DFT results

[r²SCAN] intermetallic ScLa2 in I4/mmm: volume per atom = 32.9 Å3/atom
[PBEsol+DMFT] delafossite PdCoO2 in R-3m, applied [11-20]–[1-100] shear of +2.4%: computed E_g = 0.00 eV [lab value: unstrained PdCoO2 (delafossite, R-3m): band gap = 0 eV (metallic, no gap)]
[r2SCAN+D3(BJ)-ATM] Cs2PoBrCl5 in I4mm, +3% (100) biaxial strain: min. optical phonon freq. at Γ (imag. as negative) = 26.96 cm-1, ⟨ε_∞⟩ = 3.073, static refractive index n(0) averaged over directions = 1.753
[r2SCAN-L] Mg2CdZnO4 in R3m: formation energy per atom = -2.09 eV per atom
[PBEsol] PdRuF6 in R-3: B_0 = 37 GPa
[r²SCAN] intermetallic Ag5Sn in C2, -3% biaxial strain parallel to (100), zero out-of-plane strain (remark: without LO-TO splitting): highest optical phonon frequency at Γ = 184 cm-1
[r²SCAN] intermetallic Sc2NiTl in P4/mmm: min. optical phonon freq. at Γ (imag. as negative) = 79.44 cm-1
[HSE06] CdZn2STe2 in I-4m2, [001] axis strained uniaxially by +1.5%: computed E_g = 1.64 eV
[MS-PBEl] Li2Nb2Se3Te in P3m1: m_e* = 0.52 m0
[HSE06] rubidium gold chloride (Rb2AuCl) in P4/mmm: computed smallest direct gap = 2.973 eV
[LDA] intermetallic RhIn in P6_3/mmc, at the lattice parameters of PdIn: electronic DOS in a window of about ±0.2 eV centered on the Fermi energy = 0.956 states/eV per atom
[r²SCAN] Cd5SeTe4 in R3m, -2% (0001) biaxial strain (remark: without LO-TO splitting): highest optical phonon frequency at Γ = 187 cm-1
[r²SCAN] actinium rhodium hydride (AcRhH6) in R-3m, -2% (0001) biaxial strain: computed E_g = 2.61 eV
[rMS-RPBEl] gamma-titanium aluminide: electronic DOS in a window of about ±0.2 eV centered on the Fermi energy = 0.834 states/eV per atom, average band velocity magnitude at E_F = 3.909 10⁵ m/s
[PBEsol] Cu3SbS4 in P-43m, -2.4% uniaxial strain along [111]: electronic DOS in a window of about ±0.2 eV centered on the Fermi energy = 0.292 states/eV per atom, E_strained − E_unstrained = 2.887 meV atom⁻¹, uniaxial tensile stress (negative in compression) = -1.995 GPa
[r²SCAN] Mn8C3N in C2/m: net magnetic moment μ = 1.76 Bohr magnetons per atom
[LDA] Cs2H2FI3 in Fmm2: hole effective mass (harmonic mean over directions) = 0.647 m0
[PBEsol] calcium yttrium boride (CaYB4) in P6/mmm: min. optical phonon freq. at Γ (imag. as negative) = 182.2 cm-1, phonon-limited basal-plane resistivity at 300 K = 19.46 micro-ohm cm, c-axis resistivity due to electron-phonon scattering at 300 K = 96.35 micro-ohm cm, dimensionless electron–phonon coupling λ_el-ph = 0.371, electronic MFP λ_e (T = 300 K) = 8.538 nm
[HSE06] intermetallic Mg5Zn in P-62m: electronic DOS in a window of about ±0.2 eV centered on the Fermi energy = 0.269 states/eV per atom
[r²SCAN] Nb2PtAu in P4/mmm: volume per atom = 16.7 Å3/atom
[HSE06] intermetallic NiTiAl2 in P3m1: Debye temperature derived from elastic moduli = 335.1 K
[WC] intermetallic TaRu5Al4 in P4/mmm: electronic DOS in a window of about ±0.2 eV centered on the Fermi energy = 0.589 states/eV per atom
[GW (G0W0 from r2SCAN)] cadmium mercury zinc telluride (CdHg3Zn4Te8) in P3m1: computed smallest direct gap = 0.811 eV
[optB88-vdW] BiCuSeO in P4/nmm, -1.5% (001) biaxial strain: computed smallest direct gap = 0.693 eV